Calculated properties

Task: estimate the GAM result for wurtzite CdSe in #186 (+6.75% [11-20]/[0001] shear strain).
Answer: energy relative to the unstrained cell 5.544 meV/atom and shear stress 0.824 GPa

Task: estimate the DFT-PBEsol result for americium antimonide (AmSb) in #166 (remark: doubtful).
Answer: lattice constant c 10.81 Å

Q: What does PET-OMat-S (machine-learned potential) give for titanium niobium silicide (Ti3NbSi2) in #42?
A: The volume is 15.8 Å³/atom.

Q: What does revM11 give for beta-CsPbBr3?
A: The onset of strong absorption (10 per μm) is 7.577 eV, the reflectance at 589 nm is 6.571 %, the refractive index at 589 nm is 1.689, the extinction coefficient at 589 nm is 0.000, the refractive index at 193 nm is 1.940 and the extinction coefficient at 193 nm is 0.000.

Q: What does hybrid DFT (HSE06) give for titanium aluminum nitride (Ti7AlN2) in #225?
A: The formation energy is -0.91 eV/atom.

Q: What does MS2 give for manganese germanide (Mn2Ge) in #194?
A: The density of states within about 0.2 eV of the Fermi level is 0.554 states/eV per atom, the spin polarisation near the Fermi level is -29.16 % and the largest spin moment on one atom is 2.756 μB.

Q: What does Stillinger-Weber (force field) give for Cd3HgS2Te2 in #6?
A: The lowest optical phonon at the zone centre (negative if imaginary) is 44.35 cm⁻¹.

Task: estimate the TM result for In2S2Te in #71.
Answer: density of states within about 0.2 eV of the Fermi level 0.214 states/eV per atom

Task: estimate the DFT-PBEsol result for intermetallic Ti10TaNb in #12.
Answer: volume 16.8 Å³/atom

Task: estimate the DFT (r2SCAN) result for Zr4GeC2Se in #187.
Answer: density 6.775 g/cm³, mean distance to the nearest neighbour 2.455 Å, lattice constant a 3.414 Å, lattice constant c 13.12 Å and mean distance from the Ge site to its 12 nearest neighbours 3.158 Å

Q: What does DFT-PBEsol give for intermetallic FeNi9Zn2 in #123 ((001) biaxial strain, ε = -2%)?
A: The volume is 10.6 Å³/atom.

Q: What does DFT (LDA) give for La2YIn3S6 in C2/m?
A: The computed smallest direct gap is 1.481 eV.

Q: What does vdW-DF3-opt2 give for L12 AuCu3 in #221?
A: The volume is 13.0 Å³/atom.
Experimentally, it has a volume of 13.08 Å³/atom (diffraction).

Q: What does vdW-DF3-opt1 give for C3H12GaN in #160 (8 GPa) (remark: doubtful)?
A: The electron effective mass is 1.53 m_e.

Q: What does DFT (r2SCAN) give for MoIr3Al2 in P4/mmm?
A: The formation energy is -0.80 eV/atom.

Task: estimate the DFT (r2SCAN) result for rhombohedral Bi in #166.
Answer: lattice constant a 4.535 Å, lattice constant c 12.36 Å, density 9.458 g/cm³, mean distance to the nearest neighbour 3.073 Å, shortest distance from Bi to its first shell of neighbours 3.073 Å and longest distance from Bi to its first shell of neighbours 3.628 Å
In experiments on it, a = 4.546, c = 11.862 Å (hexagonal axes, 298 K, asymmetric X-ray film method) and the density is 9.8 g/cm³ (native bismuth).

Task: estimate the B1WC result for CaRhO6Br in #149 ((0001) biaxial strain, ε = +1.2%).
Answer: computed smallest direct gap 2.543 eV

Q: What does AM05 give for AlB2-type NbB2 in #191?
A: The density of states within about 0.2 eV of the Fermi level is 0.339 states/eV per atom and the mean Fermi velocity is 8.246 10⁵ m/s.

Task: estimate the optPBE-vdW result for intermetallic Ni5Al3 in #156 (FM state).
Answer: magnetic moment 0.16 μB/atom

Q: What does PET-OMAD-S (machine-learned potential) give for Rb2O in Pnma?
A: The bulk modulus is 19 GPa.

Q: What does DFT-PBEsol give for magnesium gallium aluminum oxide (Mg2GaAl3O8) in #160 ((10-10) biaxial strain, ε = -2.4%)?
A: The electron effective mass is 0.35 m_e.

Q: What does DFT-PBEsol give for Tl2NbO3F in I4mm (-0.5% uniaxial strain along [100])?
A: The computed band gap is 1.69 eV.

Q: What does DFT (r2SCAN) give for intermetallic Co7Ni in #225?
A: The formation energy is -0.02 eV/atom.

Q: What does DFT-PBEsol give for yttrium tungsten arsenide (YWAs3) in #11 ((001) biaxial strain, ε = -1%)?
A: The reflectance at 589 nm is 39.93 %, the refractive index at 589 nm is 2.640, the extinction coefficient at 589 nm is 2.081, the refractive index at 193 nm is 1.558 and the extinction coefficient at 193 nm is 1.736.